Calculated properties

Pb2CGe [R3m] was studied in DFT (r2SCAN), where its formation energy per atom equals 0.96 eV/atom. Within DFT (PBE), RhCuAl4 [Cmmm] (at 5 GPa) is found to have a mean atomic volume of 16.1 Å^3/atom. FePt5 intermetallic [P-3m1] was studied in SevenNet-l3i5 (machine-learned potential), where its minimum optical phonon frequency ω_min at the Γ point (imaginary modes negative) equals 32.97 cm^-1. the indium aluminum arsenide InAl3As4 [Amm2] (ε_biax = -1.5% in the (010) plane) was studied in DFT-LDA, where its computed minimum direct band gap equals 0.975 eV. AuHgH3 [Pm-3m] was studied in DFT (PBE) (remark: doubtful: it includes the strain energy of another functional's geometry), where its formation energy per atom equals 0.89 eV/atom. rock-salt AgCl [Fm-3m] (+2.4% biaxial strain in the (111) plane) was studied in GFN1-xTB (tight binding) (remark: doubtful), where its orientationally averaged effective hole mass (harmonic average) equals 0.885 m_e. Within MACE-MPA-0 (machine-learned potential), magnesium metatitanate [I4/mcm] (remark: without LO-TO splitting) is found to have a highest phonon wavenumber at q = 0 (without LO–TO splitting) of 883 cm^-1. Experiment gives MgTiO3 (R-3) a highest zone-centre phonon of 714 cm⁻¹ (powder, 293 K, Raman spectroscopy). the tantalum molybdenum carbide TaMoC2 [C2/m] was studied in PET-MAD-S 1.6 (machine-learned potential), where its minimum optical phonon frequency ω_min at the Γ point (imaginary modes negative) equals -83.27 cm^-1. Within SevenNet-l3i5+D3(BJ) (machine-learned potential), the indium gallium aluminum selenide InGa5Al2Se8 [P3m1] (ε_biax = +3% in the (0001) plane) is found to have an elastic strain energy of 13.73 meV per atom and a half-trace of the in-plane stress tensor (compression negative) of 2.777 GPa. Within rigid-ion Morse (force field), Ba3Ti2SnO9 [P4/mmm] is found to have a minimum optical phonon frequency ω_min at the Γ point (imaginary modes negative) of 95.93 cm^-1. Within SevenNet-l3i5 (machine-learned potential), the chromium titanium hafnium nitride CrTiHfN3 [P3m1] is found to have a mean atomic volume of 10.0 Å^3/atom. Within PET-OMat-S+D3(BJ) (machine-learned potential), Ti2N2ClBr [Pmm2] is found to have a G_VRH of 34.57 GPa and a VRH-averaged elastic modulus E of 83.43 GPa. SnSi7 [Amm2] was studied in PBE0, where its computed minimum direct band gap equals 1.682 eV. the calcium zinc oxide CaZn6O7 [Imm2] was studied in DFT-LDA, where its orientationally averaged effective hole mass (harmonic average) equals 1.614 m_e. NbP [I41md] (-1% biaxial strain in the (001) plane) was studied in DFT (r2SCAN), where its mean atomic volume equals 15.8 Å^3/atom. Within GW (G0W0 from PBEsol), cubic rubidium telluride is found to have a computed minimum direct band gap of 3.585 eV.